* ordered HgS0.5Se0.5 (P3m1): LDA lowest optical-branch frequency at the BZ center (negative for an imaginary mode) 20.85 cm-1
* BaCaZr2O6 (I-42m): rigid-ion Morse (force field) lowest optical-branch frequency at the BZ center (negative for an imaginary mode) -75.69 cm-1
* zinc silicon nitride (P3m1), (0001) in-plane biaxial strain of +2.25%: MACE-MPA-0 (machine-learned potential) lowest optical-branch frequency at the BZ center (negative for an imaginary mode) 164.7 cm-1
* zinc-blende gallium arsenide, (001) in-plane biaxial strain of -1.5%: r²SCAN lowest optical-branch frequency at the BZ center (negative for an imaginary mode) 265.7 cm-1
* ordered In0.25Ga0.75As0.5Sb0.5 (P3m1), (0001) in-plane biaxial strain of +2.4%, no out-of-plane cell relaxation: PET-MAD-S 1.6 (machine-learned potential) lowest optical-branch frequency at the BZ center (negative for an imaginary mode) 35.46 cm-1
* 1T-TiS2 (P-3m1), +2% biaxial strain in the (0001) plane, other dimensions held: r2SCAN+rVV10 lowest optical-branch frequency at the BZ center (negative for an imaginary mode) 122.7 cm-1
* BiNiY (F-43m), at the lattice parameters of YPtBi: PET-OMat-S (machine-learned potential) lowest optical-branch frequency at the BZ center (negative for an imaginary mode) 111.0 cm-1
* rutile GeO2 (P42/mnm), +4.5% shear strain between [100] and [001]: PBEsol lowest optical-branch frequency at the BZ center (negative for an imaginary mode) 148.5 cm-1, one-third of the trace of the high-frequency dielectric tensor 4.408, zero-frequency electronic refractive index (directional average) 2.099 [experiment: unstrained GeO2 (P42/mnm): electronic permittivity 4.4 (along c); unstrained GeO2 (crystalline, 6-coordinated Ge, P42/mnm): refractive index 2.016 (at 589 nm, mean over crystal directions if anisotropic)]
* hafnium disulfide (I41/amd): SevenNet-l3i5 (machine-learned potential) lowest optical-branch frequency at the BZ center (negative for an imaginary mode) 50.60 cm-1
* beryllium bromide (Ibam), -2.4% axial strain in the [001] direction: PBE+D3(BJ) lowest optical-branch frequency at the BZ center (negative for an imaginary mode) 49.32 cm-1, one-third of the trace of the high-frequency dielectric tensor 3.144, zero-frequency electronic refractive index (directional average) 1.773
* silica (I41/amd): PBEsol lowest optical-branch frequency at the BZ center (negative for an imaginary mode) 337.6 cm-1, one-third of the trace of the high-frequency dielectric tensor 3.256 [experiment: SiO2 (amorphous): electronic permittivity 2.15 (high-frequency dielectric constant)]
* BiSbSe3, 2D sheet: rev-vdW-DF2 lowest optical-branch frequency at the BZ center (negative for an imaginary mode) 44.93 cm-1